Computed values

Compound; Symmetry; Case; Functional; Remark; Result; experiment
C15 NdIr2; -; -; vdW-DF2; -; enthalpy of formation -0.81 eV/atom; formation enthalpy -202.8 kJ/mol (powder, direct synthesis calorimetry)
half-Heusler HfNiSn; F-43m; -; r2SCAN; -; theoretical band gap 0.49 eV; band gap 0.22 eV (half-Heusler, approximate, undoped)
hcp Cd; P63/mmc; -; r2SCAN+rVV10; -; bulk modulus B 55 GPa; bulk modulus 47.1 GPa
orthorhombic germanium disulfide; Fdd2; -; r2SCAN+rVV10; -; average volume per atom 25.3 A^3/atom; volume 24.82 Å³/atom (diffraction)
antimony selenoiodide; Pnma; r2SCAN+rVV10 optimized structure; HISS; -; theoretical E_g^dir 2.30 eV; -
CuCd(SeO3)2; P21/c; -; MS2; -; spin magnetic moment μ_S on the copper atom 0.69 Bohr magnetons; -
D022 NbAl3; I4/mmm; -; r2SCAN-L; -; average volume per atom 15.7 A^3/atom; -
chalcopyrite ZnSnAs2; I-42d; -; HSE06+D3; -; bulk modulus B 69 GPa; -
cobalt diphosphide; P2_1/c; -; optB88-vdW; -; "a-axis lattice constant 5.573 Å; lattice constant b 5.569 Å; unit-cell parameter c 5.637 Å; crystallographic angle β 114.26 degrees"; a = 5.55, b = 5.54, c = 5.61 Å (powder, on the paper's own axes)
scheelite-type lithium lutetium fluoride; -; -; vdW-DF-cx; -; "G (polycrystalline average) 33.0 GPa; polycrystalline elastic modulus E 87.8 GPa; ν (polycrystalline) 0.330; single-crystal elastic constant C11 129 GPa; single-crystal elastic constant C12 53.4 GPa; single-crystal elastic constant C13 62.1 GPa"; -
B19 TiPt; -; -; MACE-MPA-0 (a learned potential that was trained on PBE), at its own relaxed structure and not DFT's; -; enthalpy of formation -0.94 eV/atom; -
gadolinium orthoferrite perovskite; -; -; BLYP; -; "single-crystal elastic constant C33 250 GPa; single-crystal elastic constant C44 70.7 GPa; single-crystal elastic constant C66 94.0 GPa"; -
B2 ScCu; Pm-3m; -; LDA; -; enthalpy of formation -0.28 eV/atom; -
niobium pentabromide; P-1; r2SCAN+rVV10 optimized structure; B3LYP; it relaxed far from the starting structure; theoretical E_g^dir 2.86 eV; -
chalcopyrite copper aluminum disulfide; I-42d; -; optB86b-vdW; -; bulk modulus B 85 GPa; bulk modulus 99 GPa (chalcopyrite)
Cu3Au-type PdAu3; -; -; r2SCAN; -; a-axis lattice constant 4.067 Å; -